{"compound": "cubic Sr12Sn4OS15", "space_group": "I-43m, cubic", "method": "r²SCAN", "magnetic moment per atom [Bohr magnetons per atom]": 0.00}
{"compound": "triclinic CuPt2TiO7", "space_group": "P-1, triclinic", "method": "r2SCAN+U", "magnetic moment per atom [Bohr magnetons per atom]": 0.00}
{"compound": "rhombohedral Sr6HoSc(BO3)6", "space_group": "R-3, rhombohedral", "method": "r²SCAN", "V/N [Å3/atom]": 12.5}
{"compound": "tetragonal Sn5PoTe4 (001)", "space_group": "I4/m, tetragonal", "method": "r2SCAN+rVV10", "ionization potential [eV]": 4.36}
{"compound": "orthorhombic V3BC2", "space_group": "Cmcm, orthorhombic", "method": "r²SCAN", "modulus of rigidity [GPa]": 202, "Young modulus [GPa]": 493}
{"compound": "orthorhombic MgCdSb4", "space_group": "C222_1, orthorhombic", "method": "r2SCAN+rVV10", "κ_lat along the a axis at 300 K from the phonon Boltzmann equation in r2SCAN [W m-1 K-1]": 1.03, "lattice contribution to the thermal conductivity along b at 300 K (Boltzmann transport, r2SCAN meta-GGA) [W m-1 K-1]": 1.16, "phonon thermal conductivity along the c axis at 300 K from r2SCAN Boltzmann transport calculations [W m-1 K-1]": 1.25, "phonon mean free path at 50% cumulative lattice thermal conductivity at 300 K (BTE, r2SCAN) [nm]": 57.9, "isotropic average of the lattice thermal conductivity tensor at 300 K without isotopic disorder (phonon Boltzmann equation, r2SCAN meta-GGA) [W m-1 K-1]": 1.15, "4ph scattering rate Γ_4ph normalised by the total rate for heat-carrying modes at 300 K (BTE with r2SCAN force constants) [%]": 14.2}
{"compound": "trigonal BaCu2GeSe4", "space_group": "P3_121, trigonal", "method": "r2SCAN+rVV10", "D_calc [g/cm3]": 5.51, "energy relative to the most stable decomposition products [meV per atom]": 10, "cohesive energy [eV atom⁻¹]": 4.01, "experiment": "BaCu2GeSe4 (trigonal, P31): density = 5.451 g/cm³ (from X-ray cell)"}
{"compound": "orthorhombic MgAl3GeN5", "space_group": "Pmn2_1, orthorhombic", "method": "r²SCAN", "maximum thickness-extensional electromechanical coupling k_t² [%]": 6.0, "largest d_33 over all crystal orientations [pC/N]": 5.1, "largest e_33 over all crystal orientations [C/m²]": 1.34, "largest thin-film transverse piezoelectric coefficient e31,f [C/m²]": 1.00, "g_33,max [mV m/N]": 56.1, "maximum piezoelectric energy-harvesting FOM (e31,f)²/(ε_0ε_r) [GPa]": 11.6}
{"compound": "hexagonal scandium monoselenide (ScSe)", "space_group": "P6_3/mmc, hexagonal", "method": "r²SCAN", "line resistivity at 8 nm linewidth and 300 K (square cross-section, r2SCAN) [μΩ·cm]": 32.4}
{"compound": "monoclinic Po3Se4", "space_group": "C2/c, monoclinic", "system": "start: r²SCAN", "method": "G0W0 from r2SCAN", "G0W0 electron lifetime at 2 eV [fs]": 4.9, "mean free path for inelastic scattering of 2 eV electrons at the G0W0 level [nm]": 2.0, "inelastic lifetime τ of 2 eV holes in the G0W0 approximation [fs]": 5.7, "hole λ_inel (2 eV, G₀W₀) [nm]": 2.9, "mean free path for inelastic scattering of 5 eV electrons at the G0W0 level [nm]": 3.9}
{"compound": "rhombohedral BiSnSe2", "space_group": "R-3m, rhombohedral", "method": "r2SCAN+rVV10, from the Fermi surface", "mean plasma energy ħω_p [eV]": 6.11}
{"compound": "cubic HgZn3S4", "space_group": "P-43m, cubic", "method": "HSE06", "theoretical energy band gap [eV]": 2.43}
{"compound": "hexagonal PtGa", "space_group": "P-62m, hexagonal", "method": "r²SCAN", "V/N [Å3/atom]": 17.6}
{"compound": "monoclinic K8Ba4Y4Se11SI3Br", "space_group": "Pm, monoclinic", "method": "r2SCAN with the gap of HSE06, with independent particles", "thin-film extinction coefficient (k) at λ = 193 nm": 1.19, "film refractive index at 193 nm": 2.23}
{"compound": "tetragonal aluminum orthotantalate (AlTaO4)", "space_group": "I4_1md, tetragonal", "system": "temperature: 300", "method": "r²SCAN", "κ_L along the highest-κ direction at 300 K (r2SCAN, BTE) [W m-1 K-1]": 11.03, "isotropic average of the lattice thermal conductivity tensor at 300 K without isotopic disorder (phonon Boltzmann equation, r2SCAN meta-GGA) [W m-1 K-1]": 10.90, "4ph scattering rate Γ_4ph normalised by the total rate for heat-carrying modes at 300 K (BTE with r2SCAN force constants) [%]": 4.3, "phonon mean free path at 50% cumulative lattice thermal conductivity at 300 K (BTE, r2SCAN) [nm]": 40.1, "κ_lat along the a axis at 300 K from the phonon Boltzmann equation in r2SCAN [W m-1 K-1]": 11.03, "lattice contribution to the thermal conductivity along b at 300 K (Boltzmann transport, r2SCAN meta-GGA) [W m-1 K-1]": 11.03, "experiment": "AlTaO4 (C2/m): thermal conductivity = 3.9 W/(m K) (polycrystal, 94.5% dense, 298 K, laser flash with DSC heat capacity)"}
{"compound": "orthorhombic K3WN3", "space_group": "Cmcm, orthorhombic", "system": "temperature: 600, bands: hse06, carriers: holes, doping: 19", "method": "strained cells' stresses (r2SCAN)", "longitudinal modulus used as AMSET input [GPa]": 92}
{"compound": "rhombohedral AlSi3C3N", "space_group": "R3m, rhombohedral", "method": "G0W0 from r2SCAN", "theoretical direct QP gap (G₀W₀+SOC) [eV]": 3.77, "theoretical difference between the direct and fundamental band gaps (G0W0+SOC) [eV]": 1.11}
{"compound": "CsTi6Ge4Si2Te6", "space_group": "Fmmm", "method": "r²SCAN", "magnetic moment per atom [Bohr magnetons per atom]": 0.00}
{"compound": "monoclinic gadolinium molybdate (Gd2Mo3O12)", "space_group": "C2/c, monoclinic", "method": "r²SCAN", "bulk modulus K [GPa]": 76}
{"compound": "triclinic TlBaLaSc2Se2S4", "space_group": "P-1, triclinic", "method": "HSE06", "largest eigenvalue of the κ_l tensor at 300 K (HSE06 + BTE) [W m-1 K-1]": 1.05}
{"compound": "chalcopyrite TlAgTe2 (110)", "method": "r2SCAN+rVV10", "surface energy σ [J/m2]": 0.34}
{"compound": "In2Se3", "space_group": "Cm", "method": "optB86b-vdW", "V/N [Å3/atom]": 26.2, "experiment": "In2Se3 (R-3m): volume = 27.85 Å³/atom (diffraction)"}
{"compound": "LiZr3N4", "space_group": "Pm-3m", "method": "r²SCAN", "spectral width of the transparent region above the lowest plasmon frequency [eV]": 0.60, "width of the spectral range with hyperbolic behavior [eV]": 0.00, "chroma": 18, "color coordinate L*": 47, "a* value": -10, "b* (yellowness/blueness)": -16}
{"compound": "orthorhombic MgNbB4", "space_group": "Pmma, orthorhombic", "method": "r²SCAN", "magnetic moment per atom [Bohr magnetons per atom]": 0.00}